Crystal & Space group & System & expt. & Method & V/N [Å^3/atom] \\
\hline
Rb$_{3}$MoO$_{3}$F$_{3}$ & #146 & - & - & PBEsol & 18.8 \\
PbSnS$_{2}$ & #38 & - & - & r2SCAN+rVV10 & 24.7 \\
SrZn$_{2}$O$_{3}$ & #71 & -4.5% isotropic strain within the (001) plane & - & MACE-MPA-0 (machine-learned potential) & 12.2 \\
BaNi & #194 & - & - & PBEsol & 25.7 \\
Sr$_{4}$SnTe$_{5}$ & #139 & - & - & PBEsol & 35.2 \\
BaMgPd2Cd2 & P-3m1 & - & - & HSE06 & 24.7 \\
Sn2SSeTe2 & P3m1 & -2% isotropic strain within the (0001) plane & - & rVV10 & 28.4 \\
indium monosulfide (InS) & #58 & -0.5% isotropic strain within the (100) plane & unstrained InS (Pnnm): volume 23.29 Å³/atom (diffraction) & PBEsol & 23.1 \\